Calculated properties

According to EAM (force field), Au₂Pd₄PtCu (space group No. 139) has an atomic volume of 14.9 A^3/atom.
According to MS-PBEl, FeSrBa₂O₆ (space group No. 225) has a density of electronic states g(E) within roughly 0.2 eV on either side of the Fermi level of 0.459 states/eV per atom, a spin polarisation near the Fermi level of -99.98 % and a largest local spin magnetic moment μ_spin of 2.373 μB.
According to non-SCC DFTB (tight binding), SiO₂ (space group No. 4) (shear strain of +4.5% between the [100] and [010] directions) has an E(ε) − E(0) of 2.408 meV atom⁻¹ and a shear stress component of 1.233 GPa.
At the PBEsol level, Pt₇Co (space group No. 139) (+1.6% (001) biaxial strain, out-of-plane dimension fixed) shows a density of electronic states g(E) within roughly 0.2 eV on either side of the Fermi level of 1.439 states/eV per atom, a spin polarisation near the Fermi level of -24.52 %, a largest local spin magnetic moment μ_spin of 2.072 μB and an average in-plane normal stress (+ tensile, − compressive) of 8.861 GPa.
At the MS2 level, ordered Ga₀.₅Al₀.₅P₀.₅As₀.₅ (space group No. 156) (+3% equibiaxial strain in (0001)) shows a calculated direct band gap of 1.109 eV.
At the vdW-DF-C09 level, NaGaSbH (space group P63mc) shows an atomic volume of 21.8 A^3/atom.
At the r²SCAN+D3(BJ) level, GeBrF3 (space group Cmc21) (at 3 GPa) (remark: doubtful) shows a directional harmonic mean hole mass ⟨1/mh*⟩⁻¹ of 2.265 mₑ.
At the vdW-DF-cx level, Al₆Ag₂NiMo (space group No. 38) (uniaxial strain ε = -3% along [100]) shows a density of electronic states g(E) within roughly 0.2 eV on either side of the Fermi level of 0.362 states/eV per atom.
According to PET-MAD-S 1.6 (machine-learned potential), ordered Mg₀.₇₅Hg₀.₂₅TiN₂ (space group No. 1) has a Voigt–Reuss–Hill shear modulus of 51.83 GPa, a Young's modulus E in the Hill approximation of 138.0 GPa, a νH of 0.331, a vL (polycrystal) of 6.663 km s⁻¹, a transverse wave speed cT in a polycrystalline solid of 3.346 km s⁻¹ and a Debye temperature derived from elastic moduli of 475.9 K.
At the CAM-B3LYP level, CrCdTlBr₆ (space group No. 149) shows a calculated band-gap energy of 5.23 eV.
At the rVV10 level, HgInTeI (space group P3m1) (-0.8% biaxial strain in the (0001) plane) shows an atomic volume of 37.4 A^3/atom.
At the r2SCAN level, Pd4CoIr7 (space group C2) shows a density of electronic states g(E) within roughly 0.4 eV on either side of the Fermi level of 1.034 states/eV per atom, a spin polarisation near the Fermi level of 1.42 % and a largest local spin magnetic moment μ_spin of 2.142 μB.
At the PBEsol level, In₂Co₂AgAu (space group No. 156) shows a formation enthalpy of 0.14 eV atom⁻¹.
According to rev-vdW-DF2, PF₃ (space group No. 40) (-1.5% equibiaxial strain in (100)) has an E(ε) − E(0) of 1.393 meV atom⁻¹ and an average in-plane normal stress (+ tensile, − compressive) of -0.305 GPa.
According to SevenNet-0 (machine-learned potential), Ge3Nb3N4O6 (space group Amm2) has a formation enthalpy of -1.23 eV atom⁻¹.
At the HSE06 level, Al₂Ga₄N₃AsP₂ (space group No. 146) (+1.6% equibiaxial strain in (0001)) shows a calculated band-gap energy of 0.00 eV.
According to WC, PbAlTi₆ (space group No. 187) (remark: doubtful: the average over energy may be far from the value at the Fermi level itself, and can even change the other way) has a density of electronic states g(E) within roughly 0.2 eV on either side of the Fermi level of 0.923 states/eV per atom.
At the rVV10 level, InSe (space group No. 12) (-1.5% (100) biaxial strain, out-of-plane dimension fixed) (remark: doubtful: it relaxed to a cell whose proportions differ from the given one's by over 8%) shows a conduction-band effective mass of 0.21 mₑ. Measurements on unstrained InSe (phase not stated) find an electron mass of 0.143 m_e.
According to r²SCAN+rVV10, TaRuN (space group P4/nmm) has a density of electronic states g(E) within roughly 0.2 eV on either side of the Fermi level of 0.578 states/eV per atom.
At the PBEsol level, PtGe6S2Se5 (space group C2/m) (remark: doubtful) shows a largest Ge–ligand distance in the first coordination shell of 3.027 angstrom.
At the MACE-MPA-0 (machine-learned potential) level, SnFe₃U₂ (space group No. 194) shows a wavenumber of the lowest-lying optical phonon at the Brillouin zone centre (negative if imaginary) of 18.22 cm^-1.
At the MACE-MPA-0 (machine-learned potential) level, RuW₄MoTa₆ (space group No. 44) shows an atomic volume of 16.9 A^3/atom.
According to HLE17, ordered MgMnS₁.₅Se₀.₅ (space group No. 12) has a largest local spin magnetic moment μ_spin of 4.455 μB.
At the r2SCAN level, ZnBa₂O₃ (space group No. 71) shows an atomic volume of 17.6 A^3/atom. When ZnBa2O3 (C2/c) is measured, the volume is 17.36 Å³/atom (diffraction).